We ran r²SCAN on Mo4Fe2Si5 (Ibam) and found that its avg. Bader charge (Mo) is 0.31 e, its avg. Bader charge (Fe) is 0.10 e and its avg. Bader charge (Si) is -0.29 e. We ran r²SCAN on PtIn (P63/mmc) and found that its plasma energy is 6.65 eV, its Fermi velocity vF (rms) is 10.8 ×10⁵ m/s, its ρ·λ is 12.7 ×10⁻¹⁶ Ω m², its smallest intraband plasma frequency is 5.05 eV, its largest intraband plasma frequency is 7.31 eV and its ρ0λ along the best axis is 10.7 ×10⁻¹⁶ Ω m². When orthorhombic perovskite SmRhO3 is calculated with r²SCAN, the second-order elastic constant C11 is 335 GPa, the second-order elastic constant C12 is 150 GPa, the second-order elastic constant C13 is 197 GPa, the second-order elastic constant C22 is 336 GPa, the second-order elastic constant C23 is 130 GPa and the second-order elastic constant C33 is 251 GPa. We ran r²SCAN on Ac2HgPuO8 (P2/m) and found that its calculated min. direct gap is 0.37 eV and its calculated SOC-corrected band gap is 0.30 eV. When NaTlCaF6 (P42nm) is calculated with r²SCAN, the cell volume per atom is 15 Å³/atom. We ran HSE on LiInO2 (I41/amd) and found that its calculated min. direct gap is 4.11 eV and its calculated SOC-corrected band gap is 3.39 eV. Experimentally, it has a band gap of 4.0 eV (tetragonal, powder, UV-vis diffuse reflectance). When RhPd2Zn3Ga3 (P-62m) is calculated with r²SCAN, the Rh 4d PDOS per atom integrated over occupied states is 8.4, the occupied Rh 4d band center relative to the Fermi level is -2.93 eV, the Pd 4d PDOS per atom integrated over occupied states is 9.4, the occupied Pd 4d band center relative to the Fermi level is -3.51 eV, the Zn 3d PDOS per atom integrated over occupied states is 10 and the occupied Zn 3d band center relative to the Fermi level is -7.58 eV. We ran HSE on Ag5(BF4)F4 (I-4) and found that its calculated VBM–CBM gap is 2.5 eV. We ran HSE on FeTa2S6 (C2/m) and found that its calculated min. direct gap is 0.61 eV. We ran r²SCAN on LiY(CO3)2 (C2/c) and found that its electron effective mass for density of states calculations is 3.3 m0, its electron effective density of states (Nc) at 300 K is 1.5e+20 cm^-3, its energy difference between the first and second conduction bands is 0.20 eV, its hole mass is 2.8 m0, its mdh* is 3.1 m0 and its valence band effective density of states Nv at 300 K is 1.4e+20 cm^-3. When the 119Sn Mössbauer spectrum of Mg3PtAl3Sn2 (P-62m) is calculated with r²SCAN, the isomer shift (IS) at the Sn site relative to CaSnO3 or SnO2 is 1.88 mm/s, the nuclear quadrupole splitting of Sn is -0.17 mm/s, the zz component of the Sn electric-field-gradient tensor in its principal axis system is 2.06 ×10²¹ V/m² and the Sn quadrupolar asymmetry parameter ηQ is 0.00. When CoGeAs (P2_1/c) is calculated with r²SCAN, the second-order elastic constant C46 is -0.1 GPa.